{"compound": "TiRuAgAl(1 0 0)", "space_group": "I-4m2", "system": "film 5.6 angstroms in thickness", "method": "HSE06", "remark": "doubtful: it includes the strain energy of another functional's geometry", "specific surface energy [J/m2]": 1.89}
{"compound": "AsTe2(10-10)", "space_group": "P-3m1", "system": "film 14.3 angstroms in thickness", "method": "r2SCAN", "specific surface energy [J/m2]": 0.14}
{"compound": "Zr2TiMoC4", "space_group": "C2/m", "system": "neutral vacancy on the carbon sublattice (next to 1 Mo, 2 Ti and 3 Zr), 32-atom supercell, referenced to the pure elements", "method": "PBEsol", "ΔEf [eV]": 0.30}
{"compound": "Au5In3", "space_group": "Cmcm", "system": "neutral hydrogen in an interstitial position, 32-site supercell", "method": "r²SCAN-L", "density of electronic states g(E) within roughly 0.4 eV on either side of the Fermi level [states/eV per atom]": 0.319}
{"compound": "Ge2Sb3O10", "space_group": "C2/m", "method": "SevenNet-l3i5 (machine-learned potential)", "atomic volume [Å3/atom]": 12.4}
{"compound": "Ta2W3Mo2", "space_group": "C2/m", "system": "neutral vacancy on the tungsten sublattice (next to 2 Mo, 4 Ta and 2 W), 28-atom supercell, referenced to the pure elements", "method": "r²SCAN+SOC", "remark": "doubtful: it includes the strain energy of another functional's geometry", "ΔEf [eV]": 3.72}
{"compound": "Fr4OCl2(1 0 0)", "space_group": "I4/mmm", "system": "film 5.8 angstroms in thickness", "method": "HSE06", "IP [eV]": 2.90}
{"compound": "Fe2AlSi", "space_group": "P4/mmm", "system": "(110) surface, 11.8 Å film", "method": "r2SCAN", "average nearest-neighbor distance [Å]": 2.359, "slab thickness between the outermost nuclei [Å]": 10.05, "minimum interatomic distance [Å]": 2.274}
{"compound": "rock-salt AgF", "space_group": "Fm-3m", "system": "(001) surface, 12.2 Å film", "method": "r2SCAN", "remark": "doubtful: so small a gap may close between the k-points", "theoretical E_gap [eV]": 0.04, "measured": "bulk AgF (rocksalt, Fm-3m): band gap = 2.8 eV (indirect)"}
{"compound": "La3RhAl3Ge2", "space_group": "P31m", "system": "neutral antisite aluminum on the lanthanum sublattice, 27-site supercell", "method": "PBEsol", "density of electronic states g(E) within roughly 0.4 eV on either side of the Fermi level [states/eV per atom]": 0.445}
{"compound": "Rh6In3B2Sn2", "space_group": "P-62m", "system": "neutral Sn vacancy, 26-atom cell, from the pure elements", "method": "HSE06", "remark": "doubtful: it includes the strain energy of another functional's geometry", "ΔEf [eV]": 3.65}
{"compound": "WMoSTe3", "space_group": "P21/m", "system": "sheet, 1 layer", "method": "TPSS", "remark": "doubtful", "electron affinity χ [eV]": 4.01}
{"compound": "WC-type ZrSe", "space_group": "P-6m2", "system": "neutral Se-on-Zr antisite, 54-atom cell, Se-rich", "method": "PBEsol", "ΔEf [eV]": 1.29}
{"compound": "Pd4Au2Cu5(1 0 0)", "space_group": "C2/m", "system": "film 12.8 angstroms in thickness", "method": "PBEsol", "theoretical E_gap [eV]": 0.00}
{"compound": "NaNiAsO4", "space_group": "R-3", "method": "EV93", "maximum spin magnetic moment on a single atom [μB]": 1.619}
{"compound": "Cu4Al(0001)", "space_group": "P-3m1", "system": "film 20.3 angstroms in thickness", "method": "MACE-MPA-0 (machine-learned potential)", "specific surface energy [J/m2]": 1.39}
{"compound": "Y2CI2", "space_group": "R-3m", "system": "sheet, 2 layers", "method": "HSE06+D3", "conduction-band effective mass [m0]": 0.34}
{"compound": "Mo5Ag2", "space_group": "I4/mmm", "system": "neutral antisite molybdenum on the silver sublattice, 35-site supercell", "method": "r2SCAN", "density of electronic states g(E) within roughly 0.4 eV on either side of the Fermi level [states/eV per atom]": 0.717}
{"compound": "La2Sc2BiSb", "space_group": "I4mm", "method": "vdW-DF3-opt2", "density of electronic states g(E) within roughly 0.2 eV on either side of the Fermi level [states/eV per atom]": 1.536}
{"compound": "Pd4Cu5", "space_group": "Immm", "system": "neutral vacancy on the copper sublattice (next to 8 Cu and 4 Pd), copper-rich, 27 atoms/cell", "method": "rev-vdW-DF2", "remark": "doubtful: it includes the strain energy of another functional's geometry", "ΔEf [eV]": 1.19}
{"compound": "Cd2SSe", "space_group": "I41/amd", "system": "(110) surface, 5.9 Å film", "method": "LDA", "density of electronic states g(E) within roughly 0.2 eV on either side of the Fermi level [states/eV per atom]": 0.462}
{"compound": "VPd5(1 0 0)", "space_group": "Cmmm", "system": "film 7.7 angstroms in thickness", "method": "SevenNet-0 (machine-learned potential)", "specific surface energy [J/m2]": 1.40}
{"compound": "MgHgZnTe3", "space_group": "Cm", "system": "copper-on-mercury substitution, substituted fraction x = 1/6", "method": "HSE06", "remark": "doubtful: it includes the strain energy of another functional's geometry", "substitution energy [eV]": 0.95}
{"compound": "Sr5Bi2O2", "space_group": "P4/mmm", "method": "LDA", "conduction-band effective mass [m0]": 0.14}
{"compound": "Mg2Pd4Sn3", "space_group": "C2/m", "method": "SCAN+rVV10", "theoretical E_gap [eV]": 0.00}
{"compound": "Hf3RhCu2", "system": "(110)-oriented slab, ~9 Å slab cut parallel to {110} of the cubic parent structure, with Ni occupying the outermost Cu sites", "method": "r2SCAN", "vacuum work function [eV]": 4.02}
{"compound": "Mo2IrRh5", "space_group": "Amm2", "system": "neutral Rh vacancy (site 3 of 3), 32-atom cell, from the pure elements", "method": "HSE06", "remark": "doubtful: it includes the strain energy of another functional's geometry", "ΔEf [eV]": 2.66}
{"compound": "MnCoPtZn", "space_group": "F-43m", "method": "r²SCAN+rVV10", "density of electronic states g(E) within roughly 0.4 eV on either side of the Fermi level [states/eV per atom]": 0.632, "spin polarisation near the Fermi level [%]": -34.76, "maximum spin magnetic moment on a single atom [μB]": 3.651}
{"compound": "NbV5W4", "space_group": "P4/mmm", "method": "HISS", "theoretical E_gap [eV]": 0.00}
{"compound": "ZrPtSe4", "space_group": "C2/m", "system": "two-dimensional (2D) nanosheet, 2 monolayers", "method": "r²SCAN+D3(BJ)", "electron affinity χ [eV]": 4.81}
{"compound": "In2Ga2STe5", "space_group": "Cm", "system": "neutral vacancy on the tellurium sublattice (next to 2 In), 30-site supercell", "method": "HISS", "remark": "doubtful", "theoretical maximum bandgap in the neighbourhood of the Fermi energy [eV]": 0.873, "theoretical HOMO-LUMO energy gap ΔEHL [eV]": 0.873}
{"compound": "Mg2PN3", "space_group": "Cmc21", "system": "Ni substituting for P, 1 in 6", "method": "HISS", "theoretical maximum bandgap in the neighbourhood of the Fermi energy [eV]": 3.080, "theoretical HOMO-LUMO energy gap ΔEHL [eV]": 1.772, "total spin moment per cell [μB]": 1, "maximum spin magnetic moment on a single atom [μB]": 0.813, "measured": "undoped Mg2PN3 (Cmc21): band gap = 5.0 eV (powder, diffuse reflectance)"}